Simulation summary

## LiCoPO4 [I-4]
PBEsol results
largest local spin magnetic moment μ<sub>spin</sub>: 2.546 μB
experimental value: LiCoPO4 (olivine, orthorhombic, Pnma): ordered moment = 3.54 μB (single crystal, for Co, 2 K, single-crystal neutron diffraction)

## MnCl2 [C2/m]
rev-vdW-DF2 results
largest local spin magnetic moment μ<sub>spin</sub>: 4.400 μB

## monoclinic MnBiS<sub>3</sub> [No. 12]
LDA results
largest local spin magnetic moment μ<sub>spin</sub>: 2.425 μB

## LuFeSn3Ge [Cmmm]
PBE results
largest local spin magnetic moment μ<sub>spin</sub>: 1.830 μB

## KVSiO4 [P63]
r2SCAN results
largest local spin magnetic moment μ<sub>spin</sub>: 1.820 μB

## Ho3ScN4 [Pm-3m]
PBEsol results
remark: not the ground state
largest local spin magnetic moment μ<sub>spin</sub>: 3.860 μB

## manganese(II) titanate-II
PBEsol results
remark: not the ground state
largest local spin magnetic moment μ<sub>spin</sub>: 4.325 μB
experimental value: ordered moment = 3.9 μB (for Mn, at 2 K, by neutron diffraction)

## orthorhombic TiVO<sub>4</sub> [No. 26], +2% biaxial strain in the (001) plane
HSE03 results
largest local spin magnetic moment μ<sub>spin</sub>: 1.062 μB

## NaCrO2 [C2/m], at 12 GPa
PBE+U results
largest local spin magnetic moment μ<sub>spin</sub>: 2.429 μB

## Mn4Ni4P7 [I4/mmm]
PBE results
largest local spin magnetic moment μ<sub>spin</sub>: 2.320 μB

## monoclinic AgGeVO<sub>5</sub> [No. 15]
PBE+U results
largest local spin magnetic moment μ<sub>spin</sub>: 0.000 μB

## cubic strontium nickel molybdate, at 4.5 GPa
PBE results
largest local spin magnetic moment μ<sub>spin</sub>: 1.570 μB
experimental value: Sr2NiMoO6 (I4/m) at ambient pressure: ordered moment = 1.92 μB (for Ni, 2 K, neutron powder diffraction)